DFT results

crystal & space group & case & experimental value & method & remark & mean atomic volume [Å^3/atom] \\
\hline
Cu$_{2}$NiP$_{4}$PtSr$_{4}$ & Imm2 & -2% biaxial strain in the (001) plane & - & MACE-MPA-0 (machine-learned potential) & - & 20.5 \\
CNSiW & P3m1 & - & - & PBEsol & - & 10.8 \\
Ta4GaGe & I422 & - & - & r2SCAN & - & 16.7 \\
CsH & P63/mmc & - & CsH (Fm-3m): volume 32.40 Å³/atom (diffraction) & PET-OMAD-S (machine-learned potential) & - & 29.3 \\
PdZnSb2 & P-3m1 & - & - & vdW-DF2 & - & 25.2 \\
osbornite (NTi) & - & - & volume 9.49 Å³/atom (diffraction) & GFN1-xTB (tight binding) & - & 9.2 \\
AlBGa$_{2}$P$_{4}$ & Amm2 & -1.5% uniaxial strain along [010] & - & r²SCAN+D4 & - & 17.8 \\
O$_{3}$PbZr & R$\bar{3}$c & - & O3PbZr (Pbam): volume 14.27 Å³/atom (100 K, diffraction) & PBEsol & - & 14.0 \\
SiGe & Iba2 & - & - & PET-OMat-S (machine-learned potential) & - & 20.0 \\
Mg$_{2}$P$_{2}$Sr & P$\bar{3}$m1 & +2.4% uniaxial strain along [0001] & - & r2SCAN & - & 23.5 \\
Fe$_{3}$VZr$_{2}$ & R$\bar{3}$m & - & - & LDA & doubtful: it relaxed to a cell whose proportions differ from the given one's by over 8% & 13.5 \\
C$_{5}$Si$_{3}$Ti$_{2}$ & R3m & - & - & r2SCAN & - & 11.4 \\